Calculated properties

With rev-vdW-DF2, we obtain for Ti$_{3}$AlC$_{2}$ (P6$_{3}$/mmc) an elastic constant C33 of 300 GPa, an elastic constant C44 of 122 GPa and an elastic constant C66 of 142 GPa.

With HSE06+D3, we obtain for BiCuOSe (P4/nmm) an elastic constant C33 of 118 GPa, an elastic constant C44 of 49.2 GPa and an elastic constant C66 of 58.7 GPa.

With PBE+U, we obtain for BaMnF4 (Cmc21) an elastic constant C33 of 67.7 GPa, an elastic constant C44 of 17.4 GPa and an elastic constant C66 of 18.6 GPa.

With vdW-DF2, we obtain for L12 Cu3Au (Pm-3m) an elastic constant C33 of 115 GPa, an elastic constant C44 of 32.6 GPa and an elastic constant C66 of 32.6 GPa. In the lab, it shows a C44 of 66.3 GPa (fcc, single crystal, ordered).

With BEEF-vdW, we obtain for PbAlO(BO3) (Pnma) an elastic constant C33 of 132 GPa, an elastic constant C44 of 78.9 GPa and an elastic constant C66 of 49.8 GPa.

Calculations on A15 V$_{3}$Ge with RPBE yield an elastic constant C33 of 240 GPa, an elastic constant C44 of 48.0 GPa and an elastic constant C66 of 48.0 GPa. Experiment gives it a C44 of 70.66 GPa (A15, single crystal, 77 K).

Calculations on Be (P6$_{3}$/mmc) with revPBE yield an elastic constant C33 of 367 GPa, an elastic constant C44 of 160 GPa and an elastic constant C66 of 139 GPa. Experiment gives Be (P63/mmc) a C33 of 336.4 GPa (hcp, single crystal), a C44 of 163 GPa (single crystal) and a C66 of 136 GPa (single crystal).

Calculations on Ba2YCu4O8 (Cmmm) with vdW-DF-cx yield an elastic constant C33 of 193 GPa, an elastic constant C44 of 16.4 GPa and an elastic constant C66 of 56.2 GPa.

With BLYP, we obtain for alpha-quartz-type GaAsO$_{4}$ an elastic constant C33 of 77.3 GPa, an elastic constant C44 of 28.9 GPa and an elastic constant C66 of 17.7 GPa. As measured, GaAsO4 (P3121) has a C33 of 103.5 GPa (single crystal, Brillouin spectroscopy), a C44 of 30.7 GPa (single crystal, Brillouin spectroscopy) and a C66 of 19.1 GPa (by Brillouin spectroscopy, on a single crystal).

With AM05, we obtain for andradite (Ca$_{3}$Fe$_{2}$Si$_{3}$O$_{12}$) an elastic constant C33 of 253 GPa, an elastic constant C44 of 74.4 GPa and an elastic constant C66 of 74.4 GPa. Experimentally, it has a C44 of 85 GPa (andradite, garnet, single crystal, 298 K, 96 mol% andradite).

With optB88-vdW, we obtain for Mn2Al3Si3O11(OH)3 (P21/m) an elastic constant C33 of 269 GPa, an elastic constant C44 of 58.5 GPa and an elastic constant C66 of 86.7 GPa.

Calculations on Lu (P63/mmc) with PBE+D3 yield an elastic constant C33 of 102 GPa, an elastic constant C44 of 33.9 GPa and an elastic constant C66 of 34.6 GPa. Experimentally, it has a C33 of 80.9 GPa (single crystal), a C44 of 26.79 GPa (hcp, single crystal, 300 K, adiabatic) and a C66 of 28.03 GPa (hcp, single crystal, 198 K).

Calculations on RTP (RbTiO(PO$_{4}$)) with r²SCAN yield an elastic constant C33 of 171 GPa, an elastic constant C44 of 57.8 GPa and an elastic constant C66 of 48.0 GPa.

Calculations on sylvanite (AgAuTe$_{4}$) with revPBE+D3 yield an elastic constant C33 of 115 GPa, an elastic constant C44 of 19.9 GPa and an elastic constant C66 of 50.3 GPa.

Calculations on LaB$_{6}$ (Pm$\bar{3}$m) with HSE06 yield an elastic constant C33 of 497 GPa, an elastic constant C44 of 92.1 GPa and an elastic constant C66 of 92.1 GPa. Experimentally, it has a C44 of 90.1 GPa (single crystal, 300 K, sound velocity).

Calculations on cubic SrF$_{2}$ (Fm$\bar{3}$m) with HSEsol yield an elastic constant C33 of 132 GPa, an elastic constant C44 of 34.2 GPa and an elastic constant C66 of 34.2 GPa. When SrF2 (Fm-3m) is measured, the C44 is 30.4 GPa (single crystal).